Calculated properties

According to DFT (PBEsol), HfTiC2 (R-3m) has a density of states within about 0.4 eV of the Fermi energy of 0.164 states/eV per atom.

At the DFT (PBE) level, LaY2ScO6 (R3) shows a calculated band gap of 4.33 eV.

At the DFT (PBEsol) level, a Sb(W) center in WMoN2 (tungsten molybdenum nitride) (No. 194) (25% Sb substitution) shows a ⟨d⟩ from the doped site to its 6 NNs of 2.662 angstrom and an atomic volume change ΔΩ/Ω_0 of 7.601 %.

At the PET-OMat-S (machine-learned potential) level, a neutral V(Hf) center (site 2 of 4) in Hf4ZrCN4 (No. 8) (vs. pure elements, 30 atoms/cell) shows an E_form of 4.57 eV.

At the DFT (r2SCAN) level, ScZnInO4 (R3m) shows an electron effective mass m* of 0.29 m_e.

According to DFT (PBE), an ultrathin sheet of FeSe (iron(II) selenide) (No. 129) (1L) (remark: doubtful: it includes the strain energy of another functional's geometry) has a formation energy from the elements of -0.25 eV/atom.

According to DFT (PBE), Ge substituting for Sb (site 2 of 4) in In2Ga3AlSb6 (Pmm2) (1 in 12) (remark: doubtful: it includes the strain energy of another functional's geometry) has a substitution energy of 0.61 eV.

According to DFT (PBE), the intermetallic Pt2NiCd(010) surface (No. 12) (8.3 Å thick) has a γ_surf of 1.60 J/m2.

According to MACE-MPA-0+D3(BJ) (machine-learned potential), a neutral Zn(i) center in body-centered tetragonal zinc oxide (+3% biaxial (001) strain, 32-atom supercell, O-rich conditions) (remark: doubtful) has an E_form of 5.02 eV.

According to DFT (PBEsol), the B20 PtAl(001) surface (No. 198) (4.9 Å thick) has an average nearest-neighbor distance of 2.505 angstrom, a geometric slab thickness excluding atomic radii of 3.119 angstrom and a shortest interatomic distance of 2.477 angstrom.

In experiments on bulk HfSe2 (P-3m1), the band gap is 1.1 eV. At the DFT (PBE) level, a sheet of 1T-HfSe2 (P-3m1) (4 layers) shows a calculated band gap of 0.34 eV.

According to DFT (r2SCAN), Al3In2GaN6 (aluminum indium gallium nitride) (No. 1) (remark: doubtful: it includes the strain energy of another functional's geometry) has a formation energy from the elements of -0.94 eV/atom.

At the DFT (r2SCAN) level, the double perovskite BYNO(110) surface (6.0 Å thick) shows an average nearest-neighbor distance of 2.112 angstrom, a geometric slab thickness excluding atomic radii of 5.139 angstrom and a shortest interatomic distance of 1.828 angstrom.

According to PET-OMat-S+D3(BJ) (machine-learned potential), the Cd3ZnSe2Te2(11-20) surface (No. 156) (6.7 Å thick) has a γ_surf of 0.32 J/m2.

At the RPBE level, the (10-10) face of HfTiN2 (hafnium titanium nitride) (No. 164) (10.5 Å thick) shows a calculated band gap of 0.00 eV.

At the DFT (r2SCAN) level, a Zn(Al) center in LuGa2AlO6 (lutetium gallium aluminum oxide) (No. 146) (site fraction 1/4) shows a total spin magnetic moment of the cell of 1 μ_B and a largest atomic spin magnetic moment of 0.114 μ_B.

At the DFT (PBEsol) level, TiNbGe2Si2 (No. 5) shows a formation energy from the elements of -0.55 eV/atom.

At the DFT (PBE) level, the (11-20) surface of PdAuSn2 (P-3m1) (8.3 Å film) (remark: doubtful: it includes the strain energy of another functional's geometry) shows a γ_surf of 0.77 J/m2.

At the DFT (PBEsol) level, the (100) surface of PbBr2 (P42/mnm) (17.6 Å film) shows an average nearest-neighbor distance of 2.928 angstrom, a geometric slab thickness excluding atomic radii of 15.91 angstrom and a shortest interatomic distance of 2.866 angstrom.

At the DFT (r2SCAN) level, a neutral O interstitial in KMgBi (P4/nmm) (24-atom cell) shows a greatest distance moved by any host atom of 0.430 angstrom.

At the DFT-LDA level, an ultrathin sheet of SnSb2Te4 (No. 166) (N = 2 layers) shows a calculated band gap of 0.33 eV.

According to PBE+D3(BJ), an ultrathin sheet of BiSbTe3 (No. 166) (N = 3 layers) has a hole effective mass (harmonic mean over directions) of 0.608 m_e.

At the DFT (PBE) level, an In(Sn) center (next to 4 Ge) in Sn2SiGe3 (No. 156) (site fraction 1/8) shows a density of states within about 0.4 eV of the Fermi energy of 0.137 states/eV per atom.

According to SevenNet-l3i5 (machine-learned potential), KNa2SbS4 (I-42m) has a maximum zone-centre vibrational frequency of the computational cell of 366.7 cm^-1.

At the DFT-LDA level, the intermetallic Mn3Pt(0001) surface (No. 194) (7.9 Å thick) (remark: doubtful) shows a WF of 5.56 eV.

At the DFT-LDA level, intermetallic Mn2CoNi (No. 47) shows a calculated band gap of 0.00 eV.

At the DFT (r2SCAN) level, a neutral N(i) center in intermetallic Cu3Sn (No. 194) (copper-rich, 24 atoms/cell) (remark: doubtful: it includes the strain energy of another functional's geometry) shows an E_form of 2.51 eV.

At the DFT (PBEsol) level, intermetallic RhCo (No. 12) shows a lowest zone-center optical phonon frequency (negative if imaginary) of 125.0 cm^-1.

At the r2SCAN+rVV10 level, a Co(V) center in VMoN2 (vanadium molybdenum nitride) (No. 194) (site fraction 1/8) shows a density of states within about 0.4 eV of the Fermi energy of 0.341 states/eV per atom, a spin polarization around the Fermi energy of 7.67 %, a total spin magnetic moment of the cell of 4.079 μ_B and a largest atomic spin magnetic moment of 2.251 μ_B.

According to DFT (PBEsol), Mg2CdS3 (Cmc21) has a mean Mg–neighbor distance (4 nearest neighbors) of 2.444 angstrom.

According to DFT (PBE), a N(C) center (site 3 of 3) in WTi4C5 (tungsten titanium carbide) (No. 166) (20% N substitution) has a length of lattice vector a of 3.058 angstrom, a c-axis length of 37.65 angstrom, a ⟨d⟩ from the doped site to its 6 NNs of 2.194 angstrom and an atomic volume change ΔΩ/Ω_0 of -0.615 %.

At the DFT (PBEsol) level, a Zn(Co) center in β-cobalt (site fraction 1/27) shows a length of lattice vector a of 3.473 angstrom, a ⟨d⟩ from the doped site to its 12 NNs of 2.498 angstrom and an atomic volume change ΔΩ/Ω_0 of 0.650 %.